{"compound": "K2Ge2Se5", "space_group": "P21/c, No. 14", "method": "r²SCAN+rVV10", "volume [Å^3/atom]": 31.0, "experiment": "volume 31.09 Å³/atom (100 K, diffraction)"}
{"compound": "Ti2Co2Cu2PbAl", "space_group": "P-4m2", "method": "DFT-PBEsol", "volume [Å^3/atom]": 13.6}
{"compound": "Ni2Sc7Te2", "space_group": "Imm2, No. 44", "method": "PET-OMat-S (machine-learned potential)", "volume [Å^3/atom]": 21.6}
{"compound": "C14H8N2Se3", "space_group": "Pca21, No. 29", "system": "at p = 4 GPa", "method": "r²SCAN+D3(BJ)", "volume [Å^3/atom]": 10.1, "experiment": "C14H8N2Se3 (Pca21) at ambient pressure: volume 12.67 Å³/atom (296 K, diffraction)"}
{"compound": "Cu3Co3Fe2", "space_group": "P-4m2, No. 115", "system": "under uniaxial strain of +1% in the [110] direction", "method": "PET-OMat-S (machine-learned potential)", "volume [Å^3/atom]": 11.5}
{"compound": "Pt3Ta", "space_group": "Pm-3m, No. 221", "system": "(110) in-plane biaxial strain of -1%", "method": "DFT-r2SCAN", "volume [Å^3/atom]": 15.6, "experiment": "unstrained Pt3Ta (Pmmn): volume 15.39 Å³/atom (diffraction)"}
{"compound": "MnPdPtO6", "space_group": "P-31c", "system": "spins ferromagnetic", "method": "rev-vdW-DF2", "volume [Å^3/atom]": 11.3}
{"compound": "YAlO3", "space_group": "Pnma", "system": "+1% biaxial strain in the (001) plane", "method": "DFT-r2SCAN", "volume [Å^3/atom]": 10.3, "experiment": "unstrained YAlO3 (P63/mmc): volume 12.34 Å³/atom (diffraction)"}
{"compound": "ordered In0.5Al0.5P0.5Sb0.5", "space_group": "P21/m, No. 11", "system": "(001) in-plane biaxial strain of -2%", "method": "HSE12s", "volume [Å^3/atom]": 22.1}
{"compound": "Hg8SeTe7", "space_group": "Pmm2", "method": "DFT-PBEsol", "volume [Å^3/atom]": 33.8}
{"compound": "CdSn2Pb3Te6", "space_group": "C2/m, No. 12", "system": "at p = 1 GPa", "method": "SOGGA11", "volume [Å^3/atom]": 30.9}
{"compound": "Al4IrRh3", "space_group": "P4/mmm, No. 123", "method": "DFT-PBEsol", "volume [Å^3/atom]": 13.2}